With PET-MAD-S 1.6 (machine-learned potential), we obtain for Ta3B2Si (space group C2/m) a volume of 14 Å³/atom.

With r²SCAN, we obtain for an O_F center in tetragonal InH2F (space group P4/mmm) (1 out of 8) a substitution energy of 3.1 eV.

With PBE, we obtain for a V_S[0] center (site 1 of 2) in a sheet of ordered ZrSSe0.5Te0.5 (36-atom host supercell) (remark: doubtful) a work function of 4.7 eV.

With PBEsol, we obtain for FeB-type manganese monoboride(001) (space group Pnma) (6.1 Å thin film) a magnetic moment of 0.8 μB/atom.

Experiment gives GeSe (Pnma) an electron affinity of 4.27 eV (ionisation energy less the band gap). With HSE06@PBE, we obtain for rhombohedral germanium selenide(11-20) (space group R3m) (15.7 Å thin film) an electron affinity of 4.1 eV.

When SiO2 (P42/mnm) is measured, the optical gap is 8.75 eV (single crystal, 290 K, optical absorption threshold). With PBE, we obtain for alpha-quartz SiO2 (space group P3221) a calculated smallest direct gap of 6.224 eV.

As measured, TiAl (P4/mmm) has a formation enthalpy of -72.7 kJ/mol. With PBE, we obtain for gamma titanium aluminide a formation energy of -0.4 eV/atom.

Calculations on Al3InGa2P2Sb4 (space group C2) with PBE0 yield a calculated band gap of 1.6 eV.

As measured, Bi2S3 (Pnma) has an electron mass of 0.76 m_e (polycrystal, 3.4e+19 carriers per cm³, 295 K). Calculations on Bi2S3 (space group C2/m) with r2SCAN+D3(BJ) yield an electron effective mass of 0.27 m_e.

Calculations on orthorhombic ordered Ta0.5Nb0.5 (space group Cmmm) with optB88-vdW (remark: doubtful: it includes the strain energy of another functional's geometry) yield a formation energy of 0.0 eV/atom.

With PBE, we obtain for Ga2AlPSb2 (space group P3m1) a density of states within about 0.4 eV of the Fermi level of 0.046 states/eV per atom.

Calculations on a (111)-oriented slab of ZnLi (about 11 Å thick, with cadmium in place of the outermost lithium) with PBEsol+D3(BJ) yield a work function of 4.0 eV.

Calculations on hcp copper(0001) (10.5 Å thin film) with r²SCAN (remark: doubtful) yield a density of states within about 0.2 eV of the Fermi level of 0.342 states/eV per atom.

Calculations on A15 triniobium tin with r²SCAN yield a density of states within about 0.4 eV of the Fermi level of 1.107 states/eV per atom.

In experiments on Al (Fm-3m), the volume is 16.41 Å³/atom (diffraction). Calculations on Al (space group Fm-3m) with RPBE+D3 yield a volume of 16 Å³/atom.

With WC, we obtain for Te substituting for Cl in LiCl (space group P63mc) (1 in 24) a net spin moment of the cell of 1 μB and a largest spin moment on one atom of 0.722 μB.

Calculations on a neutral C vacancy in Nb2CSn MAX phase (space group P63/mmc) (32-atom cell) with PBEsol yield a density of states within about 0.4 eV of the Fermi level of 0.513 states/eV per atom.

Calculations on cubic IrCaBa2O6 (space group Fm-3m) with LDA (remark: doubtful) yield a density of states within about 0.4 eV of the Fermi level of 0.624 states/eV per atom.

Calculations on tetragonal ordered Hf0.5Zr0.5N(001) (space group I41/amd) (4.5 Å thin film) with PBEsol yield a surface energy of 1.7 J/m2.

Calculations on tetragonal SnAuCu(001) (space group I4/mmm) (12.8 Å thin film) with LDA yield a calculated band gap of 0.0 eV.

Calculations on tetragonal MoW2(001) (space group I4/mmm) (4.7 Å thin film) with PBE yield a calculated band gap of 0.0 eV.

Calculations on monoclinic Ga2Li2S3O (space group Pc) with WC (remark: doubtful: it includes the strain energy of another functional's geometry) yield an energy of mixing from LiGaO2 and LiGaS2 in the Pna21 structure of 22.03 meV/atom.

Calculations on a Hg_In center in wurtzite indium nitride (1 out of 18) with PBEsol yield a substitution energy of 3.3 eV.

In the lab, bulk OsMo (phase not stated) shows a band gap of 0 eV (a metal, no gap). With PBE, we obtain for hexagonal OsMo(11-20) (space group P-6m2) (6.9 Å thin film) a calculated band gap of 0.0 eV.